| Crystal | Space group | System | Functional | Calculated energy gap [eV] | experiment |
|---|---|---|---|---|---|
| monoclinic B6N5P | #8 | - | r2SCAN+rVV10 | 0.00 | - |
| orthorhombic FeNiPdPt | #47 | - | WC | 0.00 | - |
| GaAl3P3As | R3m | +2.4% uniaxial strain along [0001], other dimensions held | r2SCAN+D3(BJ) | 1.60 | - |
| zinc-blende BP | F-43m | - | GW (G₀W₀@PBE) | 1.94 | band gap = 2.0 eV (zinc blende) |
| monoclinic Al6NbTi | #12 | (100) in-plane biaxial strain of -3.6% | RPBE | 0.00 | - |
| alpha-cristobalite silicon dioxide | - | - | PBE0 | 8.09 | SiO2 (phase not stated): band gap = 9.0 eV (indirect) |
| cubic tin(IV) selenide | #227 | keeping the SnS2 lattice | r²SCAN | 0.20 | unstrained SnSe2 (P-3m1): band gap = 1.31 eV (indirect absorption edge at 5-300 K) |
| alpha-cristobalite-like carbon dioxide | - | -3.6% (001) biaxial strain, out-of-plane dimension fixed | HSE06@PBE | 9.08 | - |
| orthorhombic ordered Ge0.25Si0.75O2 | #47 | at a pressure of 5 GPa | DFT-LDA | 4.10 | - |
| monoclinic HfNb2Si4Ti | #6 | (100) in-plane biaxial strain of -0.75% | r²SCAN | 0.00 | - |
| Sn2Si3CGe4 | R3m | - | PW91 | 0.00 | - |
| LaAsO4 | I41/amd | at 16 GPa | GW (G₀W₀@PBE) | 6.95 | - |